Computed values

Crystal; Space group; Case; Method; Result; measured
tetragonal β-Bi2O3; -; -1% biaxial strain in the (001) plane; r²SCAN; V/N 17.1 A^3/atom; unstrained Bi2O3 (P-421c): volume 16.91 Å³/atom (diffraction)
Ta3MgN; Cmcm; -; GGA-PBEsol; V/N 15.3 A^3/atom; -
GaCu4; I-42m, tetragonal; -; GGA-PBEsol; V/N 13.5 A^3/atom; -
Co2Fe3; C2/c, monoclinic; -; r²SCAN; N(E) within ~0.2 eV of EF 1.477 states/eV per atom; -